First-principles data

Crystal  Space group  Case  Functional  Remark  Result  measured
Se3Te2  Cc  biaxial ε∥ = +3.6%, (001) plane  r²SCAN+D3(BJ)  -  mh* (harmonic average over directions) 0.827 m_0  -
FeSeO  P21/c  biaxial ε∥ = +1.2%, (100) plane  DFT-PBEsol  -  E(ε) − E(0) 3.873 meV per atom; avg. in-plane stress (+ = tension) 4.482 GPa  -
cubic antiperovskite Ca3GeO  Pm-3m  external pressure of 4 GPa  hybrid DFT (HSE06)  -  calculated min. direct gap 0.444 eV; median of the optical transition energies 3.235 eV  Ca3GeO (Imma): optical gap 0.8 eV (from a Tauc plot for a direct gap, at room temperature, by diffuse reflectance, on a pressed powder)
C12H6N2O2S  P21/c  external pressure of 4 GPa  HSE06+D3  -  cell parameter a 4.157 Å; b-axis lattice constant 20.16 Å; unit-cell parameter c 10.60 Å; crystallographic density Dx 1.901 g/cm3; mean nearest-neighbour (NN) spacing 1.213 Å; shortest H–X distance (X in the first shell) 1.077 Å  C12H6N2O2S (P21/c): a = 4.43 Å (single crystal, 120 K, single-crystal X-ray diffraction, on the paper's own axes)
BaIr2In5  Immm  -  MACE-MPA-0 (machine-learned potential)  -  lowest zone-center optical phonon frequency (negative if imaginary) 36.31 cm-1  -
InAl3P4  P-4m2  -  hybrid DFT (HSE06)  -  calculated energy gap 2.25 eV  -
Ti4TaC5  I4/m  -  hybrid DFT (HSE06)  -  volume per atom 10.2 Å^3/atom  -
HfSeCl2  R3m  -  GLLB-SC  -  calculated energy gap 2.70 eV  -
HfRhP  Pnma  -  DFT-PBEsol  -  Debye temperature ΘD from the average sound velocity 424.6 K  -
Ba3Mg3In2Ga  P-62m  biaxial ε∥ = +3%, (11-20) plane  r²SCAN+SOC  -  volume per atom 33.7 Å^3/atom  -
Al2Se3S2  Cm  -2% uniaxial strain along [010]  r²SCAN0  -  calculated energy gap 3.50 eV  -
Mo15Co  Pm-3m  +1.5% axial strain in the [111] direction  DFT-PBEsol  -  calculated energy gap 0.00 eV  -
TiV2NbO8  P2/m  at 2.5 GPa  hybrid DFT (HSE06)  -  calculated energy gap 0.00 eV  -
TiRu4In  F-43m  -  DFT (r2SCAN)  -  crystallographic density Dx 10.07 g/cm3; mean nearest-neighbour (NN) spacing 2.691 Å; cell parameter a 7.205 Å; avg. NN distance at the Ru site (6 neighbors) 2.547 Å  -
Mn4FeCoAl6  Amm2  -  DFT (r2SCAN)  doubtful  net magnetization 0.94 Bohr magnetons per atom  -
CrRu4  I4/m  -  MACE-MPA-0 (machine-learned potential)  -  second-order elastic constant C44 221.1 GPa; ν (Hill average) 0.255; vL (polycrystal) 6.895 km/s; polycrystalline transverse sound velocity 3.953 km/s; Debye temperature ΘD from the average sound velocity 546.1 K  -